{"formula": "orthorhombic Li2GeSe2Te", "sg": "Imm2", "case": "under biaxial strain of +1.5% in the (001) plane", "xc": "AM05", "average volume per atom [Å^3/atom]": 26.1}
{"formula": "L12 CoNi3", "sg": "Pm-3m", "case": "under biaxial strain of +2.4% in the (001) plane", "xc": "r²SCAN", "remark": "doubtful: the cells may be in different spin or electronic states, so their differences needn't come from the stated change", "mass density [g cm⁻³]": 9.102, "mean nearest-neighbor separation [Å]": 2.452, "shortest bond length from Co to its first coordination sphere [Å]": 2.452, "strain perpendicular to the (001) plane [%]": -3.670}
{"formula": "HfZr2As4", "sg": "I-42d", "xc": "PET-OMAD-S (machine-learned potential)", "average volume per atom [Å^3/atom]": 18.8}
{"formula": "tetragonal ZnAuAgGeTe4", "sg": "I-4", "xc": "r²SCAN", "remark": "without LO-TO splitting", "highest optical phonon frequency at Γ [cm^-1]": 210}
{"formula": "orthorhombic Li2Ge", "sg": "Cmcm", "xc": "HSE", "frequency of the lowest Γ-point optical mode (negative values denote imaginary frequencies) [cm^-1]": -57.46}
{"formula": "Al2O3", "sg": "Cmc21", "xc": "r²SCAN", "lattice parameter a [Å]": 9.678, "b [Å]": 5.508, "c-axis length [Å]": 4.928, "mass density [g cm⁻³]": 2.578, "mean nearest-neighbor separation [Å]": 1.723, "shortest bond length from O to its first coordination sphere [Å]": 1.682, "experimental value": "Al2O3 (phase not stated): density 4 g/cm³ (fiber)"}
{"formula": "rhombohedral BiSr2SbO6", "sg": "R-3", "xc": "GGA-PBEsol", "incompressibility [GPa]": 125}
{"formula": "tetragonal Zn3AuPd2", "sg": "P4/mmm", "case": "under biaxial strain of +1% in the (001) plane", "xc": "r²SCAN", "remark": "without LO-TO splitting", "highest optical phonon frequency at Γ [cm^-1]": 193}
{"formula": "trigonal ZrPt2S3Se3", "sg": "P3m1", "case": "under 2 GPa", "xc": "optB88-vdW", "average volume per atom [Å^3/atom]": 21.0}
{"formula": "tetragonal ordered KIn0.5Ga0.5S2", "sg": "I-4", "xc": "HSE", "calculated smallest valence-to-conduction band gap at the same k-point [eV]": 3.316, "hole conductivity effective mass (directional harmonic mean) [mₑ]": 0.855}
{"formula": "orthorhombic SbF3 (antimony trifluoride)", "sg": "Ama2", "case": "under 2 GPa", "xc": "HSE06+D3", "calculated bandgap [eV]": 5.68, "experimental value": "SbF3 (Ama2) at ambient pressure: optical gap 4.3 eV (UV-vis-NIR absorption edge)"}
{"formula": "monoclinic InSe (indium monoselenide)", "sg": "C2/m", "case": "-4.5% [001] uniaxial strain", "xc": "vdW-DF2", "total energy per atom referenced to zero strain [meV per atom]": 1.828, "longitudinal stress in uniaxial tension (+) or compression (−) [GPa]": -0.379}
{"formula": "orthorhombic Ti2ZrNbN4", "sg": "Pmm2", "xc": "GGA-PBEsol", "enthalpy of formation [eV per atom]": -1.68}
{"formula": "tetragonal Nb2S", "sg": "P4/nmm", "xc": "r2SCAN+rVV10", "DOS within ~0.2 eV of EF [states/eV per atom]": 0.610}
{"formula": "trigonal Pt3Se4Te2", "sg": "P3m1", "case": "under 1 GPa", "xc": "r2SCAN+D3(BJ)", "lattice parameter a [Å]": 3.847, "c-axis length [Å]": 15.05, "mass density [g cm⁻³]": 9.954, "mean nearest-neighbor separation [Å]": 2.570, "shortest bond length from Se to its first coordination sphere [Å]": 2.538, "maximum first-shell Se–neighbour separation r_max [Å]": 2.564}
{"formula": "tetragonal ordered RbNa0.5Li0.5Se", "sg": "P-4m2", "xc": "r²SCAN", "effective mass of electrons [mₑ]": 0.27}
{"formula": "rhombohedral ordered Cd0.25Zn0.75S", "sg": "R3m", "case": "under 0.5 GPa", "xc": "HSE12", "calculated smallest valence-to-conduction band gap at the same k-point [eV]": 3.039, "experimental value": "Cd0.25Zn0.75S (alloy, P63mc): band gap 3.2 eV (film, optical absorption)"}
{"formula": "tetragonal Co2ZrP2", "sg": "I4/mmm", "xc": "PBEsol+SOC", "calculated bandgap [eV]": 0.00}
{"formula": "monoclinic V5Ti", "sg": "P2/m", "xc": "r2SCAN+SOC", "average volume per atom [Å^3/atom]": 13.9}
{"formula": "Y3InN", "sg": "Pm-3m", "xc": "PET-OMat-S (machine-learned potential)", "frequency of the lowest Γ-point optical mode (negative values denote imaginary frequencies) [cm^-1]": 110.1}
{"formula": "tetragonal ordered Cd0.75Zn0.25Te", "sg": "P-4m2", "xc": "GW (G0W0 from PBEsol)", "calculated smallest valence-to-conduction band gap at the same k-point [eV]": 1.416}
{"formula": "trigonal SnZr2S2Se4", "sg": "P3m1", "case": "under uniaxial strain of +2.4% in the [11-20] direction, other dimensions fixed", "xc": "r2SCAN+D3(BJ)", "frequency of the lowest Γ-point optical mode (negative values denote imaginary frequencies) [cm^-1]": 20.10}
{"formula": "rhombohedral CsClF6", "sg": "R-3", "case": "under biaxial strain of +1.6% in the (0001) plane", "xc": "r²SCAN", "remark": "without LO-TO splitting", "highest optical phonon frequency at Γ [cm^-1]": 580}
{"formula": "tetragonal ZrKRb2OF5", "sg": "I4mm", "xc": "r²SCAN", "average volume per atom [Å^3/atom]": 19.2}